Compound; Symmetry; System; Method; Result; measured
Sc2Ge2N4Se; Amm2; -; r2SCAN+rVV10; volume 15 Å³ per atom; -
V3TaMn2Sb2Te4; P-3m1; -; r2SCAN with spin-orbit coupling in second variation; orbital moment of the most magnetic atom in r2SCAN 0.036 μB; -
Be12Sb4O21; Imm2; -; r²SCAN; formation energy -2.4 eV per atom; -
GeSeS3; C2/c; -; r2SCAN+rVV10; volume 25 Å³ per atom; -
ZnFe8Nb3; P3m1; -; r²SCAN; "shear modulus 84 GPa; Young's modulus 214 GPa"; -
TiAl3N4; P-43m; -; r²SCAN; "largest atomic moment 0.41 μB; magnetisation 0.11 T; size of the spin polarisation at Fermi level 76 %; lead of parallel spins over the best other order 10 meV per magnetic atom"; -
rock-salt cobalt monocarbide; -; -; r2SCAN+rVV10; "largest atomic moment 0.35 μB; magnetisation 0.33 T; size of the spin polarisation at Fermi level 31 %; lead of parallel spins over the best other order 6.4 meV per magnetic atom"; -
rhombohedral perovskite NiLaO3; -; double counting: following, bands: r2scan, kelvin: 600; r2SCAN+DMFT at 600 K, paramagnetic; "paramagnet's gap by DMFT 0.0 eV; paramagnet's largest lasting local moment along one axis by DMFT 0.53 μB; largest instantaneous local moment along one axis by DMFT 1.33 μB"; NiLaO3 (R-3c): band gap = 0 eV (a metal, no gap)
GaAg3SiO5; P2/c; -; r²SCAN; volume 13 Å³ per atom; -
SiTe3; P21/c; -; r2SCAN+rVV10; volume 37 Å³ per atom; -
LiRh2Al; Fm-3m; -; r²SCAN; calculated band gap 0.0 eV; -
HgAuCs; Pnma; -; r²SCAN; formation energy -0.3 eV per atom; -